Calculated properties

Formula & Symmetry & Case & Functional & Remark & Result & measured \\
\hline
Y6BiP2Te3 & P-1 & Sc-on-Y substitution (Sc_Y) (next to 1 Bi, 2 P and 3 Te), 1-in-18 replacement & DFT (PBEsol) & - & density of states within about 0.4 eV of the Fermi level 0.334 states/eV per atom & - \\
Zr-Au compound ZrAu3 & Pmmn & - & WC & - & density of states within about 0.2 eV of the Fermi level 0.485 states/eV per atom & - \\
radium yttrium molybdenum oxide (Ra2YMoO6) & Fm-3m & (110) facet, 6.0-Å-thick slab & hybrid DFT (HSE06) & doubtful: it includes the strain energy of another functional's geometry & surface energy 1.1 J/m2 & - \\
Mg-Sc-Cu compound MgSc6Cu5 & Cmmm & (010) facet, 20.8-Å-thick slab & DFT (r2SCAN) & - & density of states within about 0.2 eV of the Fermi level 0.710 states/eV per atom & - \\
Cu2CdSiS3Se & Cm & (010) surface, 7.7 Å film & DFT-LDA & doubtful: it includes the strain energy of another functional's geometry & surface energy 0.8 J/m2 & - \\
cesium potassium bromide (CsK2Br3) & Immm & (010) facet, 6.9-Å-thick slab & DFT (PBEsol) & - & surface energy 0.1 J/m2 & - \\
ordered Mg0.5Zn0.5O & P-4m2 & - & HISS & - & calculated smallest direct gap 4.362 eV & Mg0.5Zn0.5O (alloy, P63mc): band gap 4.5 eV (film) \\
La-Cu-Ga compound LaCuGa & P-62m & (10-10) facet, 18.2-Å-thick slab & DFT (PBEsol) & - & density of states within about 0.2 eV of the Fermi level 0.678 states/eV per atom & - \\
Ba4AsBr5 (100) surface & Immm & 9.7-Å-thick slab & hybrid DFT (HSE06) & - & electron affinity 1.8 eV & - \\
palmierite-type Ba3Nb2O8 & - & - & DFT (r2SCAN) & - & lattice constant a 6.060 Å; lattice constant c 21.35 Å; density 5.325 g/cm³; mean distance to the nearest neighbour 2.030 Å; mean distance from Ba to its 4 nearest neighbours 2.720 Å & a = 6.048, c = 21.289 Å (diffraction) \\
Mg3Y3PtCuAl & P3 & neutral antisite Pt on the Mg sublattice (Pt_Mg), supercell size: 27 atoms & r2SCAN+rVV10 & - & density of states within about 0.4 eV of the Fermi level 0.654 states/eV per atom & - \\
platinum indium phosphide (Pt8In2P) & Cmmm & Pb-on-In substitution (Pb_In), 1-in-6 replacement & DFT (PBEsol) & - & substitution energy 1.2 eV & - \\